First-principles data

* GeHg2SnO5 (space group P3m1): WC density of states within about 0.2 eV of the Fermi level 0.153 states/eV per atom
* Ta2Ru2Ni3Si8 (space group R3m, #160), +1% biaxial strain parallel to (0001): MACE-MPA-0 (machine-learned potential) energy relative to the unstrained cell 1.149 meV/atom, mean in-plane stress, positive in tension 1.210 GPa
* Ni2AlAs (space group Pmc2_1, #26), +2% biaxial strain parallel to (100): PBEsol lattice constant a 3.480 Å, lattice constant b 5.679 Å, lattice constant c 5.356 Å, density 6.879 g/cm³, mean distance to the nearest neighbour 2.346 Å, shortest distance from Al to its first shell of neighbours 2.381 Å
* Cu2SSe (space group P3m1, #156): PBE+D3(BJ) (remark: doubtful: it includes the strain energy of another functional's geometry) formation energy -0.1 eV per atom
* In6Se5S, sheet, +2% biaxial strain in its plane: MS2 (remark: doubtful) hole mass (harmonic mean over directions) 2.819 m_e
* PtIr2NiSi4 (space group Pm): PET-OMat-S (machine-learned potential) lowest optical phonon at the zone centre (negative if imaginary) 82.15 cm⁻¹
* L12 LaSn3 (space group Pm-3m): TPSS volume 27 Å³ per atom [measured: volume = 27.34 Å³/atom (diffraction)]
* δ-TiN, -1% biaxial strain parallel to (110): LAK computed band gap 0.0 eV [measured: unstrained TiN (rock-salt (B1), Fm-3m): band gap = 0 eV (a metal, no gap)]
* MoNbAl4 (space group P2, #3), under 5 GPa pressure: PBE density of states within about 0.4 eV of the Fermi level 0.751 states/eV per atom
* CaAg (space group Cmcm, #63), biaxially strained by +1% in the (001) plane, cell otherwise fixed: r2SCAN mean distance to the nearest neighbour 3.026 Å, shortest distance from Ag to its first shell of neighbours 2.848 Å, longest distance from Ag to its first shell of neighbours 3.266 Å
* Li3TaSe2Te2 (space group F-43m, #216): MACE-MPA-0 (machine-learned potential) shear modulus (Hill average) 6.87 GPa, Young's modulus (Hill average) 17.83 GPa, highest zone-centre vibration of the computed cell 374.0 cm⁻¹, energy relative to the Cmm2 order 1.354 meV/atom
* BaCaAsI (space group Pmm2, #25): PBEsol (remark: doubtful) hole mass (harmonic mean over directions) 1.153 m_e
* Ga5Al5C6P2 (space group P3m1): MACE-MPA-0 (machine-learned potential) (remark: without LO-TO splitting) highest zone-center phonon frequency 708 cm⁻¹
* PbSn4S5 (space group I4/mmm, #139), +1% strain applied along the [110] axis: LDA energy relative to the unstrained cell 1.250 meV/atom, uniaxial stress, positive in tension 1.592 GPa
* Sc2InN3 (space group C2/c, #15): PBEsol formation energy -1.3 eV per atom
* ScNiSb (space group F-43m), on the lattice of LuNiSb: PBEsol mean distance to the nearest neighbour 2.678 Å, mean distance from the Sc site to its 4 nearest neighbours 2.678 Å